First-principles data

r2SCAN+rVV10 run on tetragonal AgCu2GeTe4 in I-42m finished: theoretical band gap = 0.00 eV
HSE06 hybrid DFT run on BiSbTe3 in P2/m finished: theoretical band gap = 0.64 eV
r2SCAN meta-GGA run on monoclinic Hf2NbC2 in C2/m finished: theoretical band gap = 0.00 eV
r2SCAN meta-GGA run on KSbP2S6 in P21 finished: theoretical band gap = 2.55 eV [experiment: band gap = 2.9 eV (powder, 295 K, UV-vis diffuse reflectance)]
HSE06 hybrid DFT run on TiW2O8 in C2/c finished: theoretical band gap = 3.99 eV
r2SCAN+rVV10 run on tetragonal Cu2MgSiS4 in I-42m finished: theoretical band gap = 2.13 eV [experiment: Cu2MgSiS4 (Pmn21): band gap = 3.2 eV (powder, UV/Vis/NIR diffuse reflectance)]
HSE06 with spin-orbit coupling run on monoclinic Cu2HgSiTe2Se2 in C2 finished: theoretical band gap = 0.73 eV
an optimally tuned hybrid with spin-orbit coupling run on tetragonal Ba4Hf3O10 in I4/mmm finished: theoretical band gap = 5.87 eV